CuPt4Al5 in P4/m by r2SCAN → E_form -0.9 eV atom⁻¹
tetragonal Ga7NP6 in I-4m2, no. 119 by r2SCAN → electron band mass 0.19 m0
RbReCl6 in R-3, +1% biaxial strain in the (10-10) plane, other dimensions held by SevenNet-0 (machine-learned potential) (remark: without LO-TO splitting) → highest-frequency Γ mode without LO–TO splitting 328 cm-1
MnS2 in P-3m1 by rVV10 → E_form -0.7 eV atom⁻¹ [observed: MnS2 (Pa-3): formation enthalpy = -210 kJ/mol (298 K, thermochemical tables)]